triclinic Fe3Al2Si3 (P-1)
functional: r²SCAN
atomic volume: 12 A^3/atom
expt.: volume = 12.54 Å³/atom (293 K, diffraction)

trigonal SrGaGe2 (P-3m1)
functional: r²SCAN
atomic volume: 24 A^3/atom

cubic potassium hafnium fluoride (Fm-3m)
functional: r²SCAN+rVV10
mass per unit volume: 4.19 g cm⁻³
E_compound − E_competing phases: 110 meV atom⁻¹
atomization energy per atom: 5.19 eV per atom
expt.: K2HfF6 (C2/c): density = 4.76 g/cm³

TiBr3 (R-3)
functional: r²SCAN+rVV10
largest atomic magnetic moment: 0.81 Bohr magnetons
saturation magnetization: 0.00 T

MgBe2P2 (P-3m1)
functional: r²SCAN
atomic volume: 14 A^3/atom

tetragonal Fe2MoO6 (P42/mnm)
functional: r²SCAN+U
net magnetic moment μ: 0.0 μB/atom

tetragonal LiTaN2 (I41/amd), treated as non-magnetic
functional: r²SCAN
atomic volume: 10 A^3/atom

MgNb3O6 (C2/m)
functional: r²SCAN
atomic volume: 12 A^3/atom

rhombohedral NiWF6 (R-3)
functional: r²SCAN+U
largest atomic magnetic moment: 1.75 Bohr magnetons
saturation magnetization: 0.00 T
FM stabilisation energy against the most favourable competing order: -37 meV per magnetic atom

hexagonal caesium manganese fluoride (P63/mmc)
functional: r²SCAN
net magnetic moment μ: 0.0 μB/atom

cubic Na3TaTe4 (P-43m)
functional: r²SCAN
net magnetic moment μ: 0.0 μB/atom

trigonal GeICl (P3m1)
functional: r²SCAN+D4
formation energy: -0.6 eV per atom

orthorhombic VCrNi4 (Pmmm)
functional: r²SCAN
atomic volume: 11 A^3/atom

cubic TlPb3Cl9 (Pm-3m)
functional: r²SCAN
r2SCAN electronic dielectric constant: 7.20

rhombohedral NiFe5O8 (R-3m), pH: 13
functional: a Pourbaix diagram (r²SCAN+U, with tabulated energies of ions and oxides)
energy above the Pourbaix hull at pH = 13 and E = 1.23 V: 0.09 eV per atom
fraction of non-O, non-H atoms dissolved or released as gas at pH 13 and 1.23 V: 0.0 %
V(O-containing solid products)/V(parent) at pH 13, E = 1.23 V: 1.0

monoclinic AlSbO3 (C2/m)
functional: GGA-PBE
formation energy: -2.1 eV per atom